Simulation summary

RaInO6I (space group P312, #149), in the unit cell of RaAlO6I by DFT (r2SCAN) -> calculated band gap 3.51 eV
MgAl2O4 (space group R3m) by DFT-PBEsol (remark: without LO-TO splitting) -> highest zone-center phonon frequency 759 cm⁻¹ [measured: MgAl2O4 (cubic spinel, Fd-3m): highest zone-centre phonon 782 cm⁻¹ (single crystal, Raman spectroscopy)]